1. AuCu (P-6m2): PET-OMAD-S (machine-learned potential) mean atomic volume 14.5 Å3/atom [lab value: AuCu (P4/mmm): volume 14.39 Å³/atom (diffraction)]
2. InGa3P3Sb (P3m1), at 2 GPa: SOGGA computed band gap 0.00 eV
3. Li2MgHgF6 (R3), uniaxial [0001] strain of +3%: M06-2X computed band gap 8.57 eV
4. Cu3Au-type Pt3Cd, -1.6% (001) biaxial strain: GAM mean atomic volume 16.7 Å3/atom
5. ScBr2I (P63/mmc): DFT-r2SCAN DOS near E_F (about ±0.2 eV) 0.764 states/eV per atom
6. SmRh3C (Pm-3m): PBEsol+SOC net magnetic moment μ 1.02 μB/atom
7. RhCu3 (I4/mmm): DFT-r2SCAN electrical resistivity at 300 K 26.7 μΩ-cm
8. ZrGe (Cmcm), +3% equibiaxial strain in (001), other strain components zero: DFT-PBEsol (remark: without LO-TO splitting) highest optical phonon frequency at Γ 234 1/cm
9. ScAlO3 (R3c): DFT (LDA) mean atomic volume 9.4 Å3/atom [lab value: ScAlO3 (Pnma): volume 9.30 Å³/atom (293 K, diffraction)]
10. Hg4Ag3 (I4/mmm): DFT-PBEsol computed band gap 0.00 eV
11. Cs2AlF5 (P4/mmm): DFT-HSE06 computed band gap 7.66 eV
12. SrSiO3 (R-3): DFT-HSE06 (remark: without LO-TO splitting) highest optical phonon frequency at Γ 803 1/cm
13. HfTiSi2S8 (I-4m2), uniaxial [100] strain of -1.5%: PBE0 computed band gap 2.56 eV
14. ordered SnS1.5Se0.5 (C2/m): r2SCAN+D3(BJ) average of the 6 shortest interatomic distances from the Sn site 2.604 angstrom
15. SrAu2Sn2 (I4/mmm), fixed SrAu2Al2 cell: DFT-PBEsol DOS near E_F (about ±0.2 eV) 0.368 states/eV per atom, polarization-averaged intraband plasma energy 6.389 eV, Drude ħω_p (ab-plane component) 6.908 eV, ρ × λ (directional average) 11.76 10⁻¹⁶ Ω m², product of resistivity and electron mean free path in the ab plane 10.19 10⁻¹⁶ Ω m², ρλ along the c-axis 17.02 10⁻¹⁶ Ω m²
16. AuGa (Pnma): DFT-PBEsol (remark: without LO-TO splitting) highest optical phonon frequency at Γ 203 1/cm